compound	symmetry	theory	remark	V/N [Å^3/atom]	experiment
orthorhombic BaSrZrTiO6	Pmmm, No. 47	SevenNet-0 (machine-learned potential)	-	14	-
calcite-type TiBO3	-	SevenNet-l3i5 (machine-learned potential)	-	10	volume 9.42 Å³/atom (diffraction)
orthorhombic NbMoIr2Si2	Pmc21, No. 26	DFT-r2SCAN	doubtful	15	-
monoclinic Sr4Hf2ZrSnO12	P2/m, No. 10	MACE-MPA-0 (machine-learned potential)	-	14	-
monoclinic Ge2Sb2S2Te3	Cm, No. 8	PET-MAD-S 1.6 (machine-learned potential)	-	30	-
hexagonal ZrNbN2	P-6m2, No. 187	DFT-PBE	-	11	-
tetragonal SrPbHfTiO6	I-4, No. 82	DFT-PBE	-	13	-
rhombohedral YScGa2O6	R3, No. 146	DFT-PBEsol	-	11	-